When the (010) facet of orthorhombic Cd3STe2 (space group Imm2) (13.3 Å film) is calculated with HISS+SOC, the computed minimum vertical band gap is 2.057 eV.
When the (11-20) facet of hexagonal FrPbCO3F (space group P-6m2) (5.4 Å film) is calculated with DFT-HSE06, the computed minimum vertical band gap is 4.854 eV.
We ran PBEsol+U on wolframite-type InVO4 and found that its computed minimum vertical band gap is 1.974 eV.
When the (100) facet of orthorhombic CsRb2MgBr5 (space group Immm) (7.9 Å film) is calculated with DFT-r2SCAN, the computed minimum vertical band gap is 3.676 eV.
We ran DFT-HSE06 on the (010) facet of orthorhombic ZnTiO3 (space group Cmc2_1) (20.5 Å film) and found that its computed minimum vertical band gap is 4.038 eV. In the lab, bulk ZnTiO3 (R-3) shows a band gap of 3.1 eV.
We ran DFT-r2SCAN on the (010) surface of Zr2TiGeO8 (space group Imm2) (9.9 Å film) and found that its computed minimum vertical band gap is 2.225 eV.
We ran DFT-HSE06 on the (001) facet of orthorhombic YAgSe2 (space group P2_12_12_1) (13.6 Å film) and found that its computed minimum vertical band gap is 2.172 eV.
When the (110) facet of M-YTaO4 (14.2 Å film) is calculated with HSEsol, the computed minimum vertical band gap is 5.350 eV. Measurements on bulk YTaO4 (C2/c) find an optical gap of 5.0 eV (single crystal, absorption edge from Tauc plots of polarized transmittance).